DFT results

Formula; Symmetry; Case; Method; Result; experiment
CuCr₂S₄; P2₁/m; -; DFT-PBE; magnetic moment 0.71 μB per atom; CuCr2S4 (thiospinel, Fd-3m): saturation moment per atom 0.7143 μB
La2CeAs3; P-3m1; -; DFT-HSE06; formation energy per atom -1.80 eV atom⁻¹; -
Li2Mn3F12; C2; -; DFT-PBE; "D_calc 3.49 g/cm^3; decomposition energy ΔE_d (compound minus competing phases) 47 meV atom⁻¹; cohesion energy 4.22 eV atom⁻¹"; -
NaCl-type SrN; -; -; DFT-r2SCAN; "maximum on-site magnetic moment 0.94 μ_B; spontaneous magnetization 0.30 T; unsigned degree of spin polarisation at E_F 100 %; energy gain of the FM state over the most stable alternative spin configuration 12 meV per magnetic atom"; -
BeSiO3; Cc; -; DD-r²SCANH; calculated E_gap 9.97 eV; -
Cs₂PbMnCl₆; Fm3̄m; -; r²SCAN+U; calculated smallest direct gap 3.60 eV; -
Li₄Cu₂Se₃; P3̄m1; -; r²SCANh; cell volume per atom 16.9 Å3/atom; -
UOI4; I4/m; -; r²SCAN+rVV10; calculated E_gap 0.36 eV; -
MoO3; Pm; -; DFT-HSE06; calculated smallest direct gap 2.47 eV; MoO3 (orthorhombic alpha-MoO3, Pnma): smallest direct gap 3.2 eV (nanostructure, diffuse reflectance spectroscopy)
YScSi₂O₇; C2; -; DFT-r2SCAN; formation energy per atom -3.47 eV atom⁻¹; -
Y₆CoBi₂; P6̄2m; -; DFT-r2SCAN; cell volume per atom 28.1 Å3/atom; -
CeOs₃Al₂; P3̄m1; -; DFT-r2SCAN; cell volume per atom 15.8 Å3/atom; -
ThFeC; P4₂/mmc; -; the learned potential PET-OMATPES, at its own relaxed structure and not DFT's; "equilibrium volume predicted by a machine-learned interatomic potential 17.51 Å3/atom; formation energy E_f from a purely MLIP-based relaxation -0.203 eV atom⁻¹; MLIP E_hull (MLIP-relaxed structure) 86 meV atom⁻¹"; -
GdRh₆SnB₂; P4/mmm; -; DFT-r2SCAN; "G 76 GPa; modulus of elasticity in tension 203 GPa"; -
LuAgIn; P6̄2m; no spin; DFT-r2SCAN; "D_calc 10.00 g/cm^3; cohesion energy 3.63 eV atom⁻¹; N(E_F) 0.282 per eV per atom"; -
SrCaFe2O6; R32; -; DFT-r2SCAN; cell volume per atom 10.9 Å3/atom; -
Eu2Ga3Ge; P6/mmm; -; DFT-r2SCAN; cell volume per atom 23.4 Å3/atom; -
PbTh₃O₇; P2₁/m; -; DFT-r2SCAN; cell volume per atom 15.9 Å3/atom; -
YCu₂; Imma; -; DFT-PBE; cell volume per atom 18.1 Å3/atom; volume 18.07 Å³/atom (diffraction)
TaTl₃Po₄; I4̄3m; -; DFT-HSE06; calculated E_gap 1.55 eV; -
Cs2WS4; Pmn21; -; r²SCAN+rVV10; "D_calc 4.06 g/cm^3; decomposition energy ΔE_d (compound minus competing phases) 37 meV atom⁻¹; cohesion energy 4.36 eV atom⁻¹"; -
BaFe₂Se₂S₂; C2/m; -; r²SCAN linear response, Monte Carlo; Néel temperature from linear-response theory 384 K; -
NaMn₆Ge₆; P6/mmm; -; DFT-r2SCAN; cell volume per atom 14.7 Å3/atom; -
Cu2ScF7; I4/mmm; -; DFT-r2SCAN; cell volume per atom 18.5 Å3/atom; -
KNiF2; P4/mmm; -; r²SCAN+U; "D_calc 3.81 g/cm^3; decomposition energy ΔE_d (compound minus competing phases) 360 meV atom⁻¹"; -
ThNI(001); P4/nmm; -; r²SCAN+D4; valence band maximum below the vacuum level 6.19 eV; -
BaAg2S2; P-3m1; -; DFT-HSE06; magnetic moment 0.00 μB per atom; -
Fe₂O(AsO₄); Pnma; -; r²SCAN+U; magnetic moment 0.00 μB per atom; -
ZrO₂; P4/n; -; r²SCAN+rVV10; "D_calc 6.28 g/cm^3; decomposition energy ΔE_d (compound minus competing phases) 36 meV atom⁻¹; cohesion energy 7.66 eV atom⁻¹"; ZrO2 (phase not stated): density 6.1 g/cm³ (ceramic, approximate value), cohesive energy 7.573 eV per atom (heats of formation)
Na₂Ac₂V₃O₁₀; I4/mmm; -; r²SCAN+U; decomposition energy ΔE_d (compound minus competing phases) 64 meV atom⁻¹; -
Cs₃Cr₂Cl₉; R3m; -; r²SCAN+U; formation energy per atom -1.86 eV atom⁻¹; -
K₃NiO₄; I4̄2m; -; DFT-r2SCAN; cell volume per atom 18.4 Å3/atom; -